When a freestanding sheet of ordered MoS$_{1.5}$Se$_{0.5}$ is calculated with PBEsol (remark: doubtful), the E$_{vac}$ − E$_{VBM}$ is 5.57 eV. When a freestanding sheet of ordered Sb$_2$S$_{1.5}$Te$_{1.5}$ [Cm] (1 ML) is calculated with PBE+D3 (remark: doubtful), the E$_{vac}$ − E$_{VBM}$ is 5.79 eV. When ScLaTe$_3$ [P3m1] is calculated with HSE06, the calculated band gap E$_g$ is 1.67 eV. When ordered ZnSe$_{0.25}$Te$_{0.75}$ [Amm2] is calculated with SCAN (remark: doubtful: it includes the strain energy of another functional's geometry), the formation energy is -0.53 eV/atom. When Al$_2$InBP$_4$ [P3m1] is calculated with r²SCAN, the calculated band gap E$_g$ is 0.38 eV. When the (110) surface of FeCoNi2B2 [Fmm2] (7.3 Å film) is calculated with PBE, the magnetic moment is 0.63 μB/atom. When a (110) film of MgZnO2 (about 8 Å thick ({100} on the underlying cubic axes)) is calculated with PBE+D3, the electron affinity (EA) is 3.34 eV. We ran SevenNet-l3i5 (machine-learned potential) on CuLaSrO$_4$ [I4mm] and found that its volume per atom is 13.4 Å^3/atom. When WTeMoO9 [P3m1] is calculated with r²SCAN (remark: doubtful: it includes the strain energy of another functional's geometry), the formation energy is -1.75 eV/atom. We ran PBE on magnesium monoxide (MgO) [Fm$\bar{3}$m] and found that its calculated largest energy gap near the Fermi level is 4.489 eV and its calculated electronic gap between occupied and empty levels is 4.489 eV. Measurements on it find a band gap of 7.8 eV. When the (010) surface of Sc4AlInN6 [Pmmn] (4.7 Å film) is calculated with PBE, the mean NN distance is 2.120 angstrom, the geometric slab thickness excluding atomic radii is 2.974 angstrom and the minimum distance between any two atoms is 2.061 angstrom. When a neutral hydrogen interstitial defect ($\mathrm{H_{i}}$) in IrRu [P4/mmm] (simulation box of 32 atoms) is calculated with PBE (remark: doubtful: the result may have an error that comes from the set-up or the analysis), the electronic density of states near the Fermi level (within about 0.4 eV) is 0.874 states/eV per atom. We ran PBEsol on beta-FeB [Pnma] and found that its electronic density of states near the Fermi level (within about 0.2 eV) is 0.785 states/eV per atom, its DOS spin polarization near E$_F$ is -76.29 % and its maximum local spin moment is 1.177 μB. When it is measured, the ordered moment is 1.1 μB (for Fe, 4 K, magnetisation). When the (100) NiCoSi$_4$ surface [P4/nmm] (slab thickness = 7.5 Å) is calculated with LDA, the γ$_{surf}$ is 1.88 J m⁻². When chlorine incorporated on the selenium sublattice ($\mathrm{Cl_{Se}}$) in manganese monoselenide (MnSe) [C2/m] ((11$\bar{2}$0)-oriented, in-plane biaxial strain of +2%, 1 of 18 sites doped) is calculated with r²SCAN (remark: doubtful: it includes the strain energy of another functional's geometry), the substitution energy is 0.74 eV. When the (010) surface of Ti2HfCN2 [Imm2] (6.5 Å film) is calculated with SevenNet-0 (machine-learned potential), the γ$_{surf}$ is 1.56 J m⁻². We ran PBE on the (10$\bar{1}$1) Al$_4$Co surface [R$\bar{3}$m] (slab thickness = 4.9 Å) and found that its magnetic moment is 0.18 μB/atom. When a neutral Ti vacancy in HfTi2N3 [I4/mmm] (30-atom cell, from the pure elements) is calculated with r²SCAN (remark: doubtful: it includes the strain energy of another functional's geometry), the ΔE$_f$ is 2.16 eV. When GeSiS$_3$O [P1] is calculated with MACE-MPA-0 (machine-learned potential), the polycrystalline transverse sound velocity is 2.495 km/s and the Debye temperature from elastic constants is 292.2 K. We ran PBE on the (110) surface of rock-salt ZnO [Fm-3m] (6.1 Å film) and found that its electron affinity (EA) is 5.21 eV. Experimentally, ZnO (P63mc) has an electron affinity of 4.4 eV. We ran SevenNet-0 (machine-learned potential) on In2GaPAs2 [P3m1] and found that its formation energy is -0.26 eV/atom. When a freestanding sheet of BiSb$_3$Se$_6$ is calculated with rev-vdW-DF2, the E$_{vac}$ − E$_{VBM}$ is 5.75 eV. When the (001) C49 titanium disilicide surface [Cmcm] (slab thickness = 8.8 Å) is calculated with LDA, the γ$_{surf}$ is 1.96 J m⁻². When TiW$_2$ZrC$_4$ [C2/m] is calculated with PET-OMAD-S (machine-learned potential), the volume per atom is 10.7 Å^3/atom.